Calculated properties

When Ta5NbRu2 [I4/mmm] is calculated with HISS, the longitudinal sound speed in the polycrystalline material is 5.279 km s⁻¹, the shear sound speed (polycrystalline) is 2.860 km s⁻¹ and the Debye temperature derived from elastic moduli is 371.9 K.
We ran HSE06 hybrid DFT on C3Ta2Ti [Immm] (remark: without LO-TO splitting) and found that its highest-frequency Γ mode without LO–TO splitting is 694 cm^-1.
We ran HSE06 hybrid DFT on IrMgRuSn [Imm2] and found that its computed bandgap is 0.0 eV.
When LaSTeTl [R3m] is calculated with DFT (PBEsol) (remark: without LO-TO splitting), the highest-frequency Γ mode without LO–TO splitting is 193 cm^-1.
When AlCu4GeScTi [P4/mmm] is calculated with PBEsol+DMFT, the highest long-lived on-site d-electron moment in the paramagnetic (PM) phase is 0.160 Bohr magnetons, the instantaneous d-shell moment (maximum over sites) is 1.653 Bohr magnetons and the QP mass enhancement is 1.105.
When BaCa [Pmmn] is calculated with HSE12s, the near-Fermi-level density of states (DOS, window half-width ≈ 0.2 eV) is 1.012 states/eV per atom and the Fermi-surface average of v_F is 2.445 10⁵ m/s.
When CoPt7 [I4/mmm] is calculated with WC, the near-Fermi-level density of states (DOS, window half-width ≈ 0.2 eV) is 1.438 states/eV per atom, the degree of spin polarisation around E_F is -24.81 % and the largest on-site spin moment is 2.086 Bohr magnetons.
We ran evGW@r²SCAN on Li3BrICl [Cc] (-1.5% biaxial strain in the (100) plane) and found that its computed lowest direct bandgap is 7.559 eV.
We ran PET-OMAD-S (machine-learned potential) on NbVMo2 [Fm-3m] and found that its longitudinal sound speed in the polycrystalline material is 5.516 km s⁻¹, its shear sound speed (polycrystalline) is 2.435 km s⁻¹ and its Debye temperature derived from elastic moduli is 330.5 K.
When dilead trioxide [P21/c] (+3% strain along [100], no Poisson relaxation) is calculated with DFT (PBEsol), the minimum optical phonon frequency ω_min at the Γ point (imaginary modes negative) is 35.47 cm^-1.
When CsInTe [P3m1] is calculated with SevenNet-0 (machine-learned potential), the E_form is -0.6 eV/atom.
When AgH6Rb2Rh [P-3m1] is calculated with r²SCAN+D3(BJ)-ATM, the cell volume per atom is 16 Å³ per atom.
We ran r²SCAN+D3(BJ) on Cs4SeTe [R-3m] and found that its cell volume per atom is 54 Å³ per atom.
We ran HSE12 on Mn2Fe4Al3In3 [I4/mmm] (remark: doubtful: it relaxed to a cell whose proportions differ from the given one's by over 8%) and found that its computed bandgap is 0.0 eV.
When Ag3Al2GaO6 [C2/m] is calculated with vdW-DF2, the conduction-band effective mass is 0.35 m_0.
When S7SeSn2Ta2 [P3m1] is calculated with r²SCAN+rVV10, the a-axis lattice constant is 3.533 Å, the lattice constant c is 23.99 Å, the volumetric mass density is 5.782 g/cm^3 and the average nearest-neighbor distance is 2.526 Å.
When Ba2In4O9Sr [R32] is calculated with r2SCAN meta-GGA (remark: doubtful: two programs disagree under PBEsol), the average distance from Ba to its 3 nearest neighbors is 2.748 Å.
When Ba2GaO6Ta [P4/mmm] is calculated with DFT (PBEsol), the E_form is -2.8 eV/atom.
We ran r2SCAN meta-GGA on Co2LaSi2Zr [P-3m1] and found that its computed bandgap is 0.0 eV.
When Hf3Zr3As3PN2 [Cm] is calculated with PET-OMAD-S (machine-learned potential), the shear sound speed (polycrystalline) is 3.219 km s⁻¹ and the Debye temperature derived from elastic moduli is 418.2 K.
We ran HISS on zinc-blende aluminium phosphide and found that its computed lowest direct bandgap is 4.747 eV. Measurements on it find a smallest direct gap of 3.62 eV (experimental value from Madelung's handbook).
We ran r²SCAN+rVV10 on CoGaLa2 [R3m] and found that its E_form is -0.2 eV/atom.
We ran TPSS on AuC2Nb4Si [P-6m2] and found that its computed bandgap is 0.0 eV.
When AlGa5P4Sb2 [Pmm2] ((001) plane strained biaxially by +1.5%) is calculated with HSE06 hybrid DFT, the a-axis lattice constant is 4.078 Å, the lattice constant b is 12.25 Å, the lattice constant c is 5.614 Å, the volumetric mass density is 4.398 g/cm^3, the average nearest-neighbor distance is 2.436 Å and the shortest Ga–X distance (X in the first shell) is 2.374 Å.
We ran Stillinger-Weber (force field) on Cd5SSe5Zn [R3] ((0001) plane strained biaxially by -1%) and found that its cell volume per atom is 26 Å³ per atom.
We ran PET-OMAD-S (machine-learned potential) on Mg6Ga3Si2Ge [C2] (-2.4% biaxial strain in the (001) plane) (remark: without LO-TO splitting) and found that its highest-frequency Γ mode without LO–TO splitting is 345 cm^-1.
When CrSi2 [I4/mmm] is calculated with optB88-vdW, the E_form is -0.2 eV/atom. In experiments on CrSi2 (P6222), the formation enthalpy is -23.1 kcal/mol (298 K).
When Ta2TiW [Fm-3m] is calculated with PET-OMat-S (machine-learned potential), the cell volume per atom is 17 Å³ per atom.
We ran MACE-MPA-0 (machine-learned potential) on cubic Laves phase Ir2La and found that its minimum optical phonon frequency ω_min at the Γ point (imaginary modes negative) is 69.67 cm^-1.
When AlBiTe2 [C2/c] is calculated with optB88-vdW, the cell volume per atom is 33 Å³ per atom.
We ran LAK on Pb4SbBiO [I4mm] (remark: doubtful: it includes the strain energy of another functional's geometry) and found that its E_form is -0.3 eV/atom.
When BiNbO5 [P4/n] is calculated with PET-OMat-S (machine-learned potential) (remark: doubtful: the cell is unstable against strain in DFT), the elastic stiffness coefficient c11 is 63.45 GPa, the elastic stiffness coefficient c12 is 62.86 GPa, the elastic stiffness coefficient c13 is 34.94 GPa, the elastic stiffness coefficient c33 is 117.9 GPa and the elastic stiffness coefficient c44 is 15.55 GPa.